zinc silicon nitride (ZnSiN$_2$) (R3m, #160) by PBE → bulk modulus K 166 GPa
BiPO$_5$ (Cc, #9) by r2SCAN+D3(BJ)-ATM → conduction-band effective mass 1.28 m_e
bismuth aluminum oxide (BiAlO$_3$) (I4/mcm, #140), on the lattice of InAlO3 by r2SCAN → hole effective mass m$_h$* harmonically averaged over directions 0.982 m_e
argutite (germanium dioxide), +1.2% biaxial strain in the (001) plane by GW (G₀W₀@PBE) → calculated lowest direct bandgap 3.480 eV [experiment: unstrained GeO2 (rutile, P42/mnm): band gap 4.68 eV]
Cd$_5$S$_2$Se$_2$Te (I$\bar{4}$m2, #119), +1.5% biaxial strain in the (100) plane, other dimensions held by PBEsol → total energy per atom referenced to zero strain 3.821 meV/atom, average in-plane stress (σ$_{xx}$ + σ$_{yy}$)/2 (tensile > 0) 1.673 GPa
H$_2$ZrTeO$_6$ (R$\bar{3}$, #148), at 4 GPa by PET-MAD-S 1.6 (machine-learned potential) → V/N 9.0 Å3/atom
sodium potassium indium fluoride (Na$_2$KInF$_6$) (Fm$\bar{3}$m, #225) by r2SCAN → formation energy per atom -2.74 eV per atom
Mg3Pb3S5Se (P3m1) by PET-OMAD-S (machine-learned potential) → formation energy per atom -0.95 eV per atom
tin zinc oxide (SnZn$_3$O$_4$) (P3m1, #156), at 4 GPa by PBEsol → volume change -3.527 %
Au-Cu-Sn compound AuCuSn$_8$ (C222, #21), +0.5% uniaxial strain along [010] by PBE → density of states within about 0.2 eV of the Fermi energy 0.453 states/eV per atom
Ba2SbI (P4/mmm), +2.4% biaxial strain in the (001) plane, other dimensions held by PBE (remark: without LO-TO splitting) → ω$_{max}$(Γ) 108 cm^-1
tantalum niobium nitride (Ta$_3$Nb$_4$N$_7$) (I4/mmm, #139), -3% biaxial strain in the (001) plane by optB88-vdW → density of states within about 0.4 eV of the Fermi energy 0.443 states/eV per atom
neodymium zinc titanium oxide (Nd$_2$ZnTiO$_6$) (P4/mmm, #123), at 10 GPa by PBEsol → V/N 11.1 Å3/atom
ScGaN2 (P3m1), +4.5% biaxial strain in the (11-20) plane, other dimensions held by PBEsol → ε$_s$ 14.8
W$_2$TeMoO$_{12}$ (Pmmm, #47) by PBEsol → largest Te–ligand distance in the first coordination shell 1.906 angstrom
L10 ZnPt, +1% biaxial strain in the (001) plane by PET-OMat-S (machine-learned potential) → V/N 14.7 Å3/atom [experiment: unstrained ZnPt (P4/mmm): volume 14.40 Å³/atom (diffraction)]
PtZrS$_2$Se$_2$ (P$\bar{3}$m1, #164), +6.75% shear strain between [1-100] and [11-20] by PBE+D3(BJ) → mean nearest-neighbour distance 2.509 angstrom, minimum distance from Se to its nearest neighbors 2.474 angstrom, largest Se–ligand distance in the first coordination shell 2.699 angstrom
Ga$_3$In$_3$Se$_2$STe$_3$, sheet by PBEsol (remark: doubtful) → IP 4.79 eV
CuNbO3 (R-3c), -3% uniaxial strain along [11-20], other dimensions held by SevenNet-l3i5 (machine-learned potential) → total energy per atom referenced to zero strain 9.985 meV/atom, uniaxial stress (tension positive) -9.489 GPa
SnGeSiO6 (P2) by MACE-MPA-0 (machine-learned potential) → V/N 17.6 Å3/atom
W$_2$TeO$_9$ (Cmmm, #65) by PET-OMat-S (machine-learned potential) → bulk modulus K 157 GPa
ordered W$_{0.4}$Mo$_{0.6}$N (P$\bar{6}$m2, #187) by LDA → calculated band-gap energy 0.00 eV
wurtzite boron nitride by PW91 → V/N 6.0 Å3/atom [experiment: BN (F-43m): volume 5.91 Å³/atom (diffraction)]
distrontium iridium tetroxide (Sr$_2$IrO$_4$) (I4/mmm, #139), at 1.5 GPa by PBE → volume change -1.078 %